Computed values

Calculations on YScN2 [Cm, monoclinic] with PBE yield a volume per atom of 13 Å³/atom.
Calculations on Sn3Ge4Si3 [R3m] with PBEsol (remark: without LO-TO splitting) yield a highest phonon wavenumber at q = 0 (without LO–TO splitting) of 371 1/cm.
Calculations on Y2ScAlO6 [P-6m2] (at 3 GPa) with WC yield an electron effective mass m* of 0.87 m₀.
With r²SCAN, we obtain for Hf2CN [C2/m, monoclinic] (P-3m1 order) an average DOS within approximately ±0.4 eV of the Fermi level of 0.270 states/eV per atom.
Calculations on ordered W0.5Mo0.5O3 [P4mm, tetragonal] with PBE yield a volume per atom of 14 Å³/atom.
Calculations on Al2B4N5Sb [P3m1] with r²SCAN yield a calculated bandgap of 0.0 eV.
With PBEsol, we obtain for Sr2TiNbO6 [P4/mmm, tetragonal] (+2.4% biaxial strain in the (100) plane) an average DOS within approximately ±0.2 eV of the Fermi level of 0.217 states/eV per atom, an elastic strain energy of 14.32 meV per atom and a mean in-plane normal stress in the tension-positive convention of 7.572 GPa.
Calculations on ordered Zr0.5Hf0.5O2 [P-4m2, tetragonal] (on the lattice of ZrTiO4) with PBEsol yield a calculated bandgap of 4.3 eV.
With LDA, we obtain for VGe2Sb [R3m, rhombohedral] a volume per atom of 19 Å³/atom.
With PET-OMat-S (machine-learned potential), we obtain for Fe3CoPt3Ni5 [Pmmm, orthorhombic] a lowest q = 0 optical phonon frequency ν_opt (minus sign if imaginary) of 89.80 1/cm.
With PBE, we obtain for PdIr3Ge4 [Pm, monoclinic] (on the lattice of PdNi3Ge4) an average DOS within approximately ±0.2 eV of the Fermi level of 0.332 states/eV per atom.
Calculations on MnFePd6 [P4/mmm] with PBEsol yield a volume per atom of 14 Å³/atom.
Calculations on PbGeO2 [P4/nmm, tetragonal] with LDA (remark: doubtful: it includes the strain energy of another functional's geometry) yield an E_f of -1.3 eV atom⁻¹.
With PBEsol, we obtain for PbSiGe2 [R3m, rhombohedral] (on the lattice of SnSiGe2) a mean distance to the closest neighbouring atom of 2.447 angstrom and an avg. NN distance at the Pb site (4 neighbors) of 2.623 angstrom.
Calculations on Li2NbTaO6 [R-3, rhombohedral] (R-3 order with 0% unlike pairs) with SevenNet-l3i5 (machine-learned potential) yield a volume per atom of 12 Å³/atom.
With r²SCAN, we obtain for Mn2CoNi [Pmmm] (at 12 GPa) an average DOS within approximately ±0.4 eV of the Fermi level of 0.871 states/eV per atom, a spin polarization near EF of -42.32 % and a largest on-site spin moment of 3.208 Bohr magnetons.
With PET-MAD-S 1.6 (machine-learned potential), we obtain for epsilon-FeSi [P213, cubic] (+2% biaxial strain in the (111) plane) a lowest q = 0 optical phonon frequency ν_opt (minus sign if imaginary) of 198.4 1/cm.
With r²SCAN+rVV10, we obtain for V [Im-3m] (at 20 GPa) an average DOS within approximately ±0.2 eV of the Fermi level of 1.494 states/eV per atom, an average electron speed at the Fermi level of 4.603 10⁵ m/s, an isotropically averaged Drude plasma energy of 9.080 eV and a ρ0λ averaged over transport directions of 3.223 10⁻¹⁶ Ω m². In the lab, V (Im-3m) at ambient pressure shows a plasma energy of 4.9 eV (295 K, Drude fit).
Calculations on NiFe [Pm-3m] with PBEsol yield a ρ of 8.604 g/cc, a mean distance to the closest neighbouring atom of 2.431 angstrom, a lattice parameter a of 2.807 angstrom and an avg. NN distance at the Ni site (8 neighbors) of 2.431 angstrom. Experimentally, NiFe (tetrataenite, P4/mmm) has a density of 8.275 g/cm³ (calculated from cell).
Calculations on Ag3Sb [P-6m2] (-1% biaxial strain in the (0001) plane) with PBEsol yield an elastic strain energy of 1.719 meV per atom and a mean in-plane normal stress in the tension-positive convention of -1.512 GPa.
With PBEsol, we obtain for Pb2HfTiO6 [R3m, rhombohedral] a calculated Eg^dir of 2.522 eV.
With r²SCAN, we obtain for Hf2TiN3 [I4/mmm, tetragonal] a calculated bandgap of 0.0 eV.
Calculations on a sheet of BiSbSeTe2 with HSE06 yield an EA of 4.4 eV.
Calculations on 3C-SiC [F-43m, cubic] with optB88-vdW yield a reciprocal of the direction-averaged inverse hole effective mass of 0.508 m₀. Experimentally, it has a hole mass of 0.45 m_e (3C).
With PBEsol, we obtain for TaVO5 [Pm, monoclinic] a calculated bandgap of 0.8 eV.
Calculations on ordered Mg0.5Zn0.5Se [P3m1, trigonal] with PBEsol yield a calculated bandgap of 1.6 eV.
Calculations on Eu3GaO [Pm-3m, cubic] with PBE yield a bulk modulus B0 of 50 GPa.
With HSE06@PBE, we obtain for AlB3N3As [Pmm2] a calculated bandgap of 1.8 eV.
Calculations on LaGe3 [Pm-3m, cubic] with MACE-MPA-0 (machine-learned potential) yield a polycrystalline longitudinal sound velocity of 4.190 km/s, a transverse sound velocity vt of the polycrystalline aggregate of 2.251 km/s and a θD from the mean sound velocity of 266.9 K.
With rev-vdW-DF2, we obtain for ordered Sn0.5Ge0.5O [P4/nmm, tetragonal] (-1.5% biaxial strain in the (001) plane) a lattice parameter a of 3.673 angstrom, a unit-cell edge length c of 9.311 angstrom, a ρ of 5.904 g/cc, a mean distance to the closest neighbouring atom of 2.150 angstrom, a d_min(O–first shell) of 2.095 angstrom and a d_max from O to its first coordination shell of 2.204 angstrom.
With PBE, we obtain for B2 CoTi [Pm-3m, cubic] an average DOS within approximately ±0.2 eV of the Fermi level of 0.956 states/eV per atom, an average electron speed at the Fermi level of 3.367 10⁵ m/s and a largest on-site spin moment of 0.908 Bohr magnetons.
Calculations on a sheet of GeSe (+0.8% uniaxial strain in its plane, at right angles to a shortest lattice vector) with LAK (remark: doubtful) yield an EA of 3.6 eV.